Computed values

With PBEsol, we obtain for Co2IrSi3 [P4/mmm] (on the lattice of Ru2IrSi3) a lowest optical phonon at the zone centre (negative if imaginary) of 27.72 cm⁻¹.

Calculations on MgO [R3m] (on the lattice of ZnO) with r2SCAN yield a mean distance to the nearest neighbour of 1.968 Å and a mean distance from the Mg site to its 4 nearest neighbours of 1.972 Å.

With PBEsol, we obtain for B2 MnPd (remark: not the ground state; doubtful) a mean Fermi velocity of 4.894 10⁵ m/s.

With r2SCAN+SOC, we obtain for Cu2TlAlSeS3 [P1] a volume of 21 Å³ per atom.

With PET-OMat-S (machine-learned potential), we obtain for LiO [P42/mnm] (-0.8% uniaxial strain along [100]) (remark: without LO-TO splitting) a highest zone-center phonon of 841 cm⁻¹. When unstrained LiO (P63/mmc) is measured, the highest zone-centre phonon is 790 cm⁻¹ (powder, Raman).

With PBEsol, we obtain for ordered In0.8Al0.2P [R3m] (remark: doubtful) a mean electronic relative permittivity of 10.54 and a long-wavelength refractive index (mean over directions) of 3.247.

With optB88-vdW, we obtain for In2Sb2S3Te3 [R-3m] (remark: doubtful: it includes the strain energy of another functional's geometry) a formation energy of -0.3 eV per atom.

With PET-MAD-S 1.6 (machine-learned potential), we obtain for ordered ZrSi1.75Ge0.25 [Cm] a transverse speed of sound in a polycrystal of 4.131 km/s and an elastic Debye temperature of 528.0 K.

With BEEF-vdW, we obtain for Mo3Al5 [Cmmm] (on the lattice of Ta3Al5) a density of states within about 0.2 eV of the Fermi level of 0.826 states/eV per atom.

With WC, we obtain for RbLi2InBr5Cl [P1] a calculated smallest direct gap of 2.838 eV.

With PET-OMAD-S (machine-learned potential), we obtain for TiW [P4/nmm] a bulk modulus of 162 GPa.

Calculations on Tl2BaCd2O4 [C2/m] with r2SCAN yield a volume of 20 Å³ per atom.

With PET-MAD-S 1.6 (machine-learned potential), we obtain for LaInS2 [R-3m] (remark: without LO-TO splitting) a highest zone-center phonon of 273 cm⁻¹.

Calculations on CaLaNb2O6 [R32] with HSE12s+SOC yield a calculated band gap of 0.0 eV.

Calculations on W3SiGe5 [C2] (+3.6% shear strain between [001] and [010]) with HISS+SOC yield an energy relative to the unstrained cell of 7.137 meV/atom and a shear stress of 4.501 GPa.

With PET-OMAD-S (machine-learned potential), we obtain for D022 NbAl3 a shear modulus (Hill average) of 85.34 GPa, a Young's modulus (Hill average) of 205.1 GPa, an elastic constant C11 of 211.2 GPa, an elastic constant C12 of 104.9 GPa, an elastic constant C13 of 35.81 GPa and an elastic constant C33 of 256.2 GPa.

Calculations on PtNiCuAl3 [P4mm] with r2SCAN+rVV10 yield a calculated band gap of 0.0 eV.

With PET-OMAD-S (machine-learned potential), we obtain for W2SiGe [P2/m] a lowest optical phonon at the zone centre (negative if imaginary) of -124.6 cm⁻¹.

Calculations on CsNaLiAs [R3m] with HSE06 yield a volume of 33 Å³ per atom.

With mBEEF, we obtain for TaFe2Ni [P4/mmm] (at 2.5 GPa) a volume of 12 Å³ per atom.

With r2SCAN, we obtain for InAsO2 [R-3m] (on the lattice of InScO2) a density of states within about 0.2 eV of the Fermi level of 0.160 states/eV per atom and a mean Fermi velocity of 10.01 10⁵ m/s.

Calculations on L10 MnAl (-2.4% biaxial strain in the (110) plane, other dimensions held) with PBEsol yield a magnetic moment of 1.1 μB per atom.

With PBEsol, we obtain for Hf2ZnGa3 [R-3m] a bulk modulus of 130 GPa.

Calculations on AgIn2AsS2 [I-4m2] (at 4 GPa) with PBEsol yield a lowest optical phonon at the zone centre (negative if imaginary) of 24.38 cm⁻¹.

Calculations on AlSnTe3 [P-31m] (-2% biaxial strain in the (0001) plane) with HSE06 yield a calculated smallest direct gap of 1.285 eV.

Calculations on Nd2AuZnSi2 [P-6m2] with LDA (VWN) yield a density of states within about 0.2 eV of the Fermi level of 4.150 states/eV per atom, a spin polarisation near the Fermi level of 94.20 % and a largest spin moment on one atom of 3.302 μB.

With HSE06, we obtain for MgIn2PbCl6 [R3] (remark: doubtful) an electron effective mass of 0.61 electron masses.

Calculations on Sc6Ni2PdZn3 [Cmmm] with SOGGA11 yield a density of states within about 0.4 eV of the Fermi level of 0.740 states/eV per atom and an energy of mixing from Sc2NiZn and Sc2PdZn in the P4/mmm structure of 1.920 meV/atom.

Calculations on Li8Po3Te [Pm-3m] with PET-MAD-S 1.6 (machine-learned potential) yield a formation energy of -1.1 eV per atom.

Calculations on MoSeTe [Pm] with HSE06+D3(BJ) yield a calculated band gap of 1.1 eV.

Calculations on TeS2 [R-3m] (-3% biaxial strain in the (0001) plane) with PET-OMAD-S+D3(BJ) (machine-learned potential) (remark: doubtful: it relaxed to a cell whose proportions differ from the given one's by over 8%; without LO-TO splitting) yield a highest zone-center phonon of 325 cm⁻¹.

With PBEsol, we obtain for YAlF6 [Fm-3m] (-3% biaxial strain in the (001) plane) an energy relative to the unstrained cell of 26.24 meV/atom and a mean in-plane stress, positive in tension of -9.610 GPa.